Calculated properties

When Se4 Te1 Zn5 [No. 119] is calculated with PET-OMAD-S (machine-learned potential), the volume is 23 Å³ per atom.

When In2 P1 Sb1 [No. 160] (-0.75% uniaxial strain along [0001]) is calculated with DFT (PBEsol), the volume is 29 Å³ per atom.

We ran DFT-LDA on Hf1 Mo1 S2 Te2 [No. 156] and found that its volume is 22 Å³ per atom.

We ran SevenNet-l3i5 (machine-learned potential) on the Ti-Pd compound Ti2Pd3 [No. 63] and found that its volume is 16 Å³ per atom. Experiment gives it a volume of 15.33 Å³/atom (diffraction).

When the Hf-Al compound HfAl [No. 187] (+2% uniaxial strain along [1-100]) is calculated with PET-OMat-S (machine-learned potential), the volume is 20 Å³ per atom.

We ran GFN1-xTB (tight binding) on WZ InP (at 1.5 GPa) and found that its volume is 26 Å³ per atom. Experiment gives InP (F-43m) at ambient pressure a volume of 25.41 Å³/atom (diffraction).

We ran PET-OMat-S+D3(BJ) (machine-learned potential) on ZnHgI4 [P-4m2] (+1.2% biaxial strain in the (001) plane) and found that its volume is 38 Å³ per atom.

When the zirconium tin telluride ZrSnTe4 [No. 115] is calculated with DFT (PBE), the volume is 32 Å³ per atom.

We ran optB88-vdW on gamma-GeTe [Pnma] and found that its volume is 29 Å³ per atom. When GeTe (Fm-3m) is measured, the volume is 27.27 Å³/atom (diffraction).

We ran DFT (PBE) on Ge2ZrTiO6 [Pmm2] and found that its volume is 14 Å³ per atom.

When Hg5 S4 Se1 [No. 71] is calculated with DFT (PBE), the volume is 22 Å³ per atom.

When S3 Sb1 Tl3 [No. 160] is calculated with MACE-MPA-0 (machine-learned potential), the volume is 30 Å³ per atom.

We ran DFT (PBEsol) on Mg1 O1 S1 [No. 160] (-0.8% biaxial strain in the (0001) plane) and found that its volume is 14 Å³ per atom.

When Ta [No. 229] is calculated with DFT (PBEsol), the volume is 18 Å³ per atom. Experimentally, Ta (Im-3m) has a volume of 18.01 Å³/atom (diffraction).

We ran PET-OMAD-S+D3(BJ) (machine-learned potential) on Sn3SiS4Se4 [P-3m1] and found that its volume is 21 Å³ per atom.

We ran DFT (PBE) on GeSiN2O [Cc] and found that its volume is 13 Å³ per atom.

We ran rigid-ion Morse (force field) on GeSiO4 [Cmmm] (+1% uniaxial strain along [010]) and found that its volume is 9 Å³ per atom.

When Ga1 Ge2 In1 Te5 [No. 156] is calculated with DFT-LDA, the volume is 27 Å³ per atom.

We ran SevenNet-0 (machine-learned potential) on the indium scandium oxide InScO3 [No. 194] and found that its volume is 13 Å³ per atom.

When the calcium fluoride CaF2 [No. 26] is calculated with SevenNet-l3i5+D3(BJ) (machine-learned potential), the volume is 14 Å³ per atom. Experiment gives CaF2 (Fm-3m) a volume of 13.58 Å³/atom (diffraction).

We ran DFT (r2SCAN) on rock-salt ScN [Fm-3m] and found that its volume is 11 Å³ per atom. Measurements on ScN (Fm-3m) find a volume of 10.94 Å³/atom (diffraction).

We ran DFT (PBEsol) on Ge1 Pb2 Si5 [No. 8] and found that its volume is 24 Å³ per atom.

We ran PET-OMAD-S (machine-learned potential) on the strontium tin hafnium oxide SrSnHf2O6 [No. 123] (at 6 GPa) and found that its volume is 13 Å³ per atom.

We ran DFT (PBE) on the cadmium vanadium nitride CdVN2 [No. 166] and found that its volume is 11 Å³ per atom.

We ran DFT (PBE) on defect chalcopyrite CdAl2Te4 and found that its volume is 34 Å³ per atom.

We ran MACE-MPA-0 (machine-learned potential) on the Ru-Co-Ni-Al compound Ru4CoNiAl6 [No. 65] and found that its volume is 13 Å³ per atom.

When the lithium bismuth oxide LiBiO2 [No. 99] is calculated with PBE+D3(BJ), the volume is 14 Å³ per atom. When LiBiO2 (Ibam) is measured, the volume is 14.51 Å³/atom (diffraction).

When MoP [P-6m2] (+2.4% biaxial strain in the (0001) plane) is calculated with rSCAN, the volume is 15 Å³ per atom. In experiments on unstrained MoP (P-6m2), the volume is 14.35 Å³/atom (diffraction).

We ran PET-OMat-S (machine-learned potential) on the copper vanadium oxide Cu3VO4 [No. 121] (at 6 GPa) and found that its volume is 11 Å³ per atom.

We ran LAK on Hg2 S1 Se1 [No. 156] and found that its volume is 30 Å³ per atom.

We ran DFT (PBE) on L10 NiCu and found that its volume is 11 Å³ per atom.

When PdSe2 [Pa-3] (at 3 GPa) is calculated with DFT (PBEsol), the volume is 19 Å³ per atom. As measured, PdSe2 (Pbca) at ambient pressure has a volume of 21.20 Å³/atom (diffraction).